DFT results

K2Mg2AsP (Pmna) by the study of doping limits (r2SCAN, against HSE06's band edges) => p-type doping limit above the valence-band top -0.38 eV, n-type doping limit below the conduction-band bottom -0.19 eV, higher doping limit -0.19 eV
Zn3BN3 (P63/mmc) by r2SCAN => bulk modulus 140 GPa
Cs20Li2Cu8TiNb8MoTe40 (C2) by r2SCAN => shear modulus 5 GPa, Young's modulus 14 GPa
Ta (P2/m), spin-restricted by r2SCAN => computed band gap 0.00 eV [experiment: Ta (Im-3m): band gap 0 eV (a metal, no gap)]
K2Si2H7 (R3) by r2SCAN => net magnetic moment 0.00 μB per atom
Na2ZnSiSe3S (Pc) by HSE06 => computed band gap 3.36 eV
RbHfO3 (Pm-3m) by r2SCAN => volume 14.8 Å³ per atom
Sb(N3)3 (R-3) by r2SCAN+rVV10 => formation energy 0.56 eV per atom
Ba2Sc8Ir5Pd3 (I4/mmm) by PBEsol => density 8.74 g/cm³, energy above competing phases 60 meV/atom, states at Fermi level 0.52 per eV per atom
CaYGaGeO6 (Pc), (11-2) surface by r2SCAN+rVV10 => surface energy 1.64 J/m²
Cs2La4O4Te3 (I4/mmm) by r2SCAN => formation energy -2.74 eV per atom
B3 SrTe by r2SCAN => formation energy -1.72 eV per atom
ZrSnS3 (Pnma), (001) surface by the study of adsorption in HSE06 (starting from r2SCAN+rVV10's structures) => adsorption energy of CO by HSE06 0.00 eV
InP (Pa-3) by PBEsol => shear modulus 34 GPa, Young's modulus 87 GPa [experiment: InP (F-43m): shear modulus 34 GPa, Young's modulus 86 GPa]
CuZn7Al7GeP8S8 (R3m) by r2SCANh => net magnetic moment 0.00 μB per atom
Sc4Zr3O12 (P-1) by r2SCAN => density 4.81 g/cm³, energy above competing phases 20 meV/atom, cohesive energy 7.32 eV/atom
SrZn3Al2 (Cmmm) by LDA => formation energy -0.25 eV per atom
CaGa4O7 (C2/c) by r2SCAN => bulk modulus 114 GPa
ThHfTa2N6 (Pmc21) by r2SCAN => volume 12.3 Å³ per atom
PdO2 (P-3m1) by r2SCAN+rVV10 => net magnetic moment 0.00 μB per atom
CsRhCuAs2 (I-4m2) by r2SCAN => formation energy -0.43 eV per atom
wurtzite BN by r2SCAN+rVV10 => volume 5.9 Å³ per atom [experiment: BN (F-43m): volume 5.91 Å³/atom (diffraction)]
InSnI3 (Pnma) by r2SCAN => net magnetic moment 0.00 μB per atom
CuBe2P2N5 (Cmc21), (100) surface by r2SCAN => surface energy 0.81 J/m²
NaLi2Sc4W5Co2 (P4/mmm) by r2SCAN => shear modulus 38 GPa, Young's modulus 94 GPa
Zr19TiSb12N3Te (P312) by r2SCAN => net magnetic moment 0.00 μB per atom
Re3N (P63/mmc), O in dilute solid solution by r2SCAN => heat of solution of O on N's site -1.16 eV, heat of solution of O on N's site at saturation 1.31 eV, change of volume by one atom of O on N's site 3.0 Å³
Ca2MgPd13Si2 (R3m), (01-12) surface by r2SCAN => surface energy 1.26 J/m²
Cs2Cu2ThS4 (Pnnm) by HSE06 => volume 31.2 Å³ per atom
InGa3Te4 (Pm) by r2SCAN+rVV10 => bulk modulus 22 GPa
Sn2(OH)Cl2F3 (P1) by r2SCAN+rVV10 => density 4.13 g/cm³, energy above competing phases 33 meV/atom, cohesive energy 3.80 eV/atom
Bi2Mg8Te5 (I-4m2) by r2SCAN+rVV10 => formation energy -0.78 eV per atom